First-principles data

* SrHgO2 [R-3m], -1.5% biaxial strain in the (0001) plane: LDA cell volume per atom 18.3 A^3/atom [lab value: unstrained SrHgO2 (P3221): volume = 20.14 Å³/atom (diffraction)]
* niobium carbide [P63/mmc], on the lattice of NbN: PBE density of electronic states g(E) within roughly 0.2 eV on either side of the Fermi level 0.545 states/eV per atom
* ScRu [Pm-3m], on the lattice of ScAg: AM05 density of electronic states g(E) within roughly 0.2 eV on either side of the Fermi level 1.191 states/eV per atom, mean magnitude of the group velocity on the Fermi surface 4.328 10⁵ m/s
* gold, +3% biaxial strain in the (110) plane: PBE+SOC density of electronic states g(E) within roughly 0.2 eV on either side of the Fermi level 0.297 states/eV per atom, mean magnitude of the group velocity on the Fermi surface 12.94 10⁵ m/s
* D022 niobium trialuminide: LDA density of electronic states g(E) within roughly 0.2 eV on either side of the Fermi level 0.131 states/eV per atom
* Al2BAs3 [P3m1], +1.2% shear strain between [1-100] and [0001]: PBEsol E(ε) − E(0) 0.356 meV per atom, stress in shear 0.473 GPa
* α-aluminum fluoride [R-3c], +1.5% biaxial strain in the (0001) plane: PBE0@PBE calculated lowest direct band-gap energy E_dir 10.91 eV [lab value: unstrained AlF3 (R-3c): band gap = 11.0 eV (approximate value)]
* Pt2Ga3 [P-3m1], on the lattice of Ni2Ga3: PBEsol electron-phonon resistivity at 300 K 8.1 μΩ·cm
* Ca4S3O [Pm-3m]: PBE ΔE_f -2.20 eV atom⁻¹
* fluorite-type barium fluoride, +1.5% uniaxial strain along [110]: MS2 electron effective mass 0.50 m₀
* YCd [Pm-3m]: PBEsol (remark: without LO-TO splitting) highest phonon wavenumber at q = 0 (without LO–TO splitting) 130 cm⁻¹
* B3 beryllium sulfide, +1% uniaxial strain along [110], other dimensions held: LDA calculated lowest direct band-gap energy E_dir 5.420 eV
* NiCuAl2 [P4/mmm]: PBEsol orientation-averaged ρλ product 10.71 10⁻¹⁶ Ω m², ρλ perpendicular to the c-axis 10.03 10⁻¹⁶ Ω m², (ρλ)_c 12.40 10⁻¹⁶ Ω m², Poisson's ratio (Voigt–Reuss–Hill average) 0.303, polycrystalline longitudinal sound velocity 6.406 km s⁻¹, shear sound speed (polycrystalline) 3.406 km s⁻¹
* Hf3MoAl2N2 [P3m1]: r2SCAN density of electronic states g(E) within roughly 0.2 eV on either side of the Fermi level 0.321 states/eV per atom
* gallium antimonide: SevenNet-0 (machine-learned potential) cell volume per atom 30.0 A^3/atom
* TaWN2 [Imm2]: WC density of electronic states g(E) within roughly 0.2 eV on either side of the Fermi level 0.338 states/eV per atom, mean magnitude of the group velocity on the Fermi surface 5.598 10⁵ m/s
* VCr [Pm-3m]: SCAN cell volume per atom 12.0 A^3/atom
* ordered Sc0.5Ga0.5N [R-3m], -1% biaxial strain in the (0001) plane: PBE cell volume per atom 10.5 A^3/atom
* NaCl-type barium telluride, +2% biaxial strain in the (110) plane, other dimensions held: PBEsol direction-averaged hole mass m_h (harmonic mean) 0.376 m₀, E(ε) − E(0) 7.129 meV per atom, avg. in-plane stress (+ = tension) 1.370 GPa
* B1 rubidium chloride: PET-OMAD-S (machine-learned potential) polycrystalline shear modulus in the Voigt-Reuss-Hill approximation 8.41 GPa, VRH Young's modulus 21.54 GPa, C11 37.84 GPa, C12 5.57 GPa, C44 5.27 GPa, Poisson's ratio (Voigt–Reuss–Hill average) 0.280 [lab value: shear modulus = 7.63 GPa (rock salt, 295 K, Hill average from single-crystal stiffnesses, ultrasonic pulse), Young's modulus = 19 GPa (polycrystal, 298 K), C11 = 36.53 GPa (300 K), C12 = 6.153 GPa (NaCl type, single crystal, 298 K), C44 = 4.8 GPa (rocksalt), Poisson's ratio = 0.295 (rock salt, 298 K, Hill average of single-crystal elastic constants, ultrasonic pulse)]
* ordered Sc0.75Al0.25N [I4/mmm], -0.5% biaxial strain in the (001) plane: PBEsol (remark: doubtful: the gap is so narrow that the bands may be inverted) direction-averaged hole mass m_h (harmonic mean) 0.304 m₀
* TiP-type ZrAs [P63/mmc], +1% biaxial strain in the (0001) plane: WC cell volume per atom 20.1 A^3/atom [lab value: unstrained ZrAs (P63/mmc): volume = 20.16 Å³/atom (diffraction)]
* anatase (titanium dioxide), at 4.5 GPa: PBEsol unit-cell parameter a 3.761 Å, c 9.395 Å, volumetric mass density 3.992 g/cm3, average nearest-neighbor distance ⟨d_NN⟩ 1.918 Å, smallest first-neighbour distance of oxygen 1.918 Å, longest center-to-vertex distance in the O coordination polyhedron 1.971 Å [lab value: TiO2 (I41/amd) at ambient pressure: a = 3.785, c = 9.52 Å (298 K, diffraction); TiO2 (anatase, I41/amd) at ambient pressure: density = 3.89 g/cm³]
* ordered In0.5Al0.5P [P-4m2]: PET-OMat-S (machine-learned potential) cell volume per atom 23.4 A^3/atom